* ordered In0.5Al1.5NAs (space group Cm), at 1.5 GPa: MACE-MPA-0 (machine-learned potential) (remark: doubtful: it relaxed to a cell whose proportions differ from the given one's by over 8%) volume 16.9 Å³ per atom
* CoNi2Cu3Al6 (space group Pm), +4.5% biaxial strain in the (001) plane: PBEsol lattice constant a 6.791 Å, lattice constant b 3.022 Å, lattice constant c 8.073 Å, density 5.729 g/cm³, mean distance to the nearest neighbour 2.511 Å, shortest distance from Ni to its first shell of neighbours 2.481 Å
* Al3Pt2 (space group P-3m1): HSE06 (remark: doubtful: it includes the strain energy of another functional's geometry) formation energy -1.17 eV per atom [measured: formation enthalpy = -475 kJ/mol (quoted from the de Boer and Pretorius compilations)]
* TiP-type AsHf (space group P63/mmc), +1% biaxial strain in the (0001) plane: mBEEF density of states within about 0.2 eV of the Fermi level 0.300 states/eV per atom
* H3Nb2Se6Ta (space group Cc): LDA (remark: doubtful: it includes the strain energy of another functional's geometry) formation energy -0.87 eV per atom
* Ca2GaN2Tl (space group P4mm): PBEsol reflectance at 589 nm 28.85 %, refractive index at 589 nm 2.266, extinction coefficient at 589 nm 1.440, refractive index at 193 nm 1.338, extinction coefficient at 193 nm 1.571
* cesium silver bismuth bromide (space group Fm-3m), +2.4% biaxial strain in the (001) plane, other dimensions held: LDA hole mass (harmonic mean over directions) 0.322 m_e, energy relative to the unstrained cell 9.152 meV/atom, mean in-plane stress, positive in tension 1.671 GPa
* TiPt2S5Se (space group Cm): PET-OMat-S+D3(BJ) (machine-learned potential) volume 18.3 Å³ per atom
* As3Ga5NP (space group R3m): PBEsol density of states within about 0.2 eV of the Fermi level 0.071 states/eV per atom
* AgK2Rb3Sb2 (space group R-3m): PET-OMAD-S (machine-learned potential) (remark: without LO-TO splitting) highest zone-center phonon frequency 181 cm⁻¹
* As5Cu4Y2 (space group I4/mmm): HISS density of states within about 0.4 eV of the Fermi level 0.233 states/eV per atom
* HfO4V (space group C2/m), +2.4% biaxial strain in the (001) plane, other dimensions held: HSE06 net magnetic moment 0.17 μB per atom